First-principles data

| compound | symmetry | case | theory | remark | result | experiment |
|---|---|---|---|---|---|---|
| KGeI3 | R3m | - | HSE06@PBE | - | theoretical bandgap energy 1.40 eV | - |
| AuGaSTe | Aem2 | - | PET-OMat-S (machine-learned potential) | - | formation enthalpy -0.25 eV per atom | - |
| ZrVSe2Te2 | - | sheet, +2.4% biaxial strain in its plane | hybrid DFT (HSE06) | - | largest local magnetic moment (spin contribution) 1.811 Bohr magnetons | - |
| K5RbS6 | Amm2 | - | HSE06@PBE | - | theoretical minimum direct energy gap 2.817 eV | - |
| ordered In0.5Al0.5Sb | P3m1 | - | WC | - | hole conductivity effective mass (directional harmonic mean) 0.087 m_e | - |
| GaScAl2O6 | R3 | (0001) plane strained biaxially by -0.75% | DFT (PBEsol) | - | length of lattice vector a 4.948 angstrom; unit-cell edge length c 13.43 angstrom; crystal density 4.630 g/cm³; average nearest-neighbor distance ⟨dNN⟩ 1.905 angstrom; shortest Al nearest-neighbour distance 1.877 angstrom; longest center-to-vertex distance in the Al coordination polyhedron 2.001 angstrom | - |
| BaPbO3 | Imma | +1% uniaxial strain along [100], other dimensions held | GLLB-SC | - | effective mass of electrons 0.43 m_e | - |
| ordered Ge1.5Si1.5N4 | R3 | +1.5% shear, axes [0001] and [11-20] | HSE06@PBE | - | theoretical minimum direct energy gap 4.697 eV | - |
| CoPtPd2Si4 | Pm | - | PET-OMat-S (machine-learned potential) | - | mean atomic volume 14.3 A^3/atom | - |
| CuFeZr2O6 | R3 | - | DFT (PBE) | doubtful: the gap is so narrow that the bands may be inverted | hole conductivity effective mass (directional harmonic mean) 6.316 m_e | - |
| YBiCr2O6 | R3 | - | PET-OMat-S (machine-learned potential) | - | frequency of the lowest Γ-point optical mode (negative values denote imaginary frequencies) 103.8 cm^-1 | - |
| Mg2CaHgO4 | R3m | - | vdW-DF | - | hole conductivity effective mass (directional harmonic mean) 1.440 m_e | - |
| NiZnSn2 | P-3m1 | at p = 5 GPa | DFT (PBEsol) | - | length of lattice vector a 4.094 angstrom; unit-cell edge length c 4.899 angstrom; crystal density 8.443 g/cm³; average nearest-neighbor distance ⟨dNN⟩ 2.517 angstrom; shortest Ni nearest-neighbour distance 2.449 angstrom; longest center-to-vertex distance in the Ni coordination polyhedron 2.584 angstrom | - |
| 3R-CaSi2 | - | (0001) plane strained biaxially by +2.4% | DFT (PBEsol) | without LO-TO splitting | highest phonon wavenumber at q = 0 (without LO–TO splitting) 391 cm^-1 | unstrained CaSi2 (layered Zintl phase, R-3m): highest zone-centre phonon = 415 cm⁻¹ (powder, Raman spectroscopy) |
| TiTaRuPt | Pmmm | - | PET-OMat-S (machine-learned potential) | - | mean atomic volume 15.8 A^3/atom | - |
| NiCu | R-3m | - | SCAN | - | magnetization M 0.33 μB/atom | - |
| gamma-TiFeH2 | Cmmm | (001) plane strained biaxially by -1.6% | DFT (PBE) | - | mean atomic volume 7.3 A^3/atom | unstrained TiFeH2 (P2/m): volume = 7.78 Å³/atom (diffraction) |
| Ba2HfTe4 | I4/mmm | - | RPBE | without LO-TO splitting | highest phonon wavenumber at q = 0 (without LO–TO splitting) 182 cm^-1 | - |
| GaAl2N3 | P63mc | +1.8% shear strain between [1-100] and [0001] | DFT (PBE) | - | hole conductivity effective mass (directional harmonic mean) 0.801 m_e; ΔE vs. the undeformed cell 1.127 meV per atom; shear stress 1.816 GPa | - |
| SrMn3Ni6P5 | P63/mmc | - | DFT (PBE) | - | length of lattice vector a 6.823 angstrom; unit-cell edge length c 9.773 angstrom | - |
| LaBiAl2O6 | R32 | - | DFT (PBE) | - | mean atomic volume 11.1 A^3/atom | - |
| HfZr2TiO8 | C222 | - | DFT (r2SCAN) | doubtful | hole conductivity effective mass (directional harmonic mean) 2.867 m_e | - |
| CsRbGe2Cl6 | Pm | - | DFT (PBE) | doubtful | hole conductivity effective mass (directional harmonic mean) 2.179 m_e | - |
| rock-salt TiN | Fm-3m | - | MACE-MPA-0 (machine-learned potential) | - | bulk modulus K 242 GPa | bulk modulus = 277 GPa |
| 4H-SiC | - | +1.6% (11-20) biaxial strain, out-of-plane dimension fixed | hybrid DFT (HSE06) | - | theoretical bandgap energy 3.03 eV | unstrained SiC (4H, P63mc): band gap = 3.26 eV (300 K) |
| GaP | - | - | DFT (LDA) | - | effective mass of electrons 0.31 m_e | electron mass = 0.35 m_e (298 K) |
| RbInH4 | I-4m2 | - | DFT (PBEsol) | - | polycrystalline shear modulus in the Voigt-Reuss-Hill approximation 1.99 GPa; polycrystalline Young's modulus (Hill) 5.60 GPa; elastic constant C11 14.78 GPa; elastic constant C12 13.14 GPa; elastic constant C13 4.94 GPa | - |
| chalcopyrite CdSiAs2 | - | - | DFT (PBE) | - | hole conductivity effective mass (directional harmonic mean) 0.077 m_e | - |
| GeSi3C3Sn | P3m1 | at p = 1.5 GPa | LDA (VWN) | - | theoretical bandgap energy 0.00 eV | - |
| rhombohedral LaGaO3 | - | relaxed from R-3c | DFT (PBE) | - | mean atomic volume 12.2 A^3/atom | volume = 11.91 Å³/atom (diffraction) |
| WS2 | P6_3/mmc | -1.5% [1-100] uniaxial strain | DFT (PBE) | - | theoretical bandgap energy 0.92 eV | WS2 (P63/mmc): band gap = 1.3 eV (single crystal, p-type) |
| ScNbO4 | P-4m2 | lattice fixed to that of YNbO4 | DFT (PBE) | - | hole conductivity effective mass (directional harmonic mean) 1.772 m_e | - |